Simulation summary

Within r²SCAN+rVV10, monoclinic Ge4SeSnTe4 in Cm is found to have a volume per atom of 27 Å^3/atom. Within r²SCAN, alpha-CsPbI3 in Pm-3m is found to have a volume per atom of 51 Å^3/atom. Experimentally, CsPbI3 (Pnma) has a volume of 47.46 Å³/atom (295 K, diffraction). Cd3HgSe4 in Cm was studied in Stillinger-Weber (force field), where its volume per atom equals 28 Å^3/atom. hexagonal MoSiZr in P-62m was studied in MACE-MPA-0 (machine-learned potential) (remark: without LO-TO splitting), where its highest-frequency Γ mode without LO–TO splitting equals 420 cm^-1. CsCl-type CsBr in Pm-3m was studied in PBEsol, where its unit cell dimension a equals 4.240 Å, its D_calc equals 4.637 g/cm3 and its mean nearest-neighbor separation equals 3.672 Å. Experiment gives it a = 4.29 Å (CsCl type (B2), 298 K) and a density of 4.44 g/cm³ (CsCl type, 293 K). AlBMo MAB phase (pressurized to 15 GPa) was studied in PBEsol, where its calculated band gap Eg equals 0.0 eV. Experiment gives AlBMo (Cmcm) at ambient pressure a band gap of 0 eV (a metal, no gap). trigonal GaGe2SbTe5 in P3m1 (uniaxial [0001] strain of +1.2%) was studied in r²SCAN, where its density of states within about 0.2 eV of the Fermi energy equals 0.272 states/eV per atom. Within SCAN, orthorhombic O8TaTi2V in Pmmm (constrained to the TaTi2NbO8 lattice) is found to have a calculated band gap Eg of 0.0 eV. Within PBEsol+U, an ultrathin sheet of Bi2MnS4 (under an in-plane biaxial strain of +1%) is found to have a maximum local spin moment of 4.540 μ_B. monoclinic Cd3GeIn2O8 in Cm (-3% [100] uniaxial strain, lateral dimensions fixed) was studied in PBE, where its CBM effective mass equals 0.17 m_e. Within HSE06@PBE, LiAsF6 in R-3 (+1% biaxial strain in the (10-10) plane) is found to have a calculated band gap Eg of 7.4 eV. Within PBE, B1 tantalum monocarbide is found to have a K0 of 326 GPa. As measured, TaC (Fm-3m) has a bulk modulus of 330 GPa.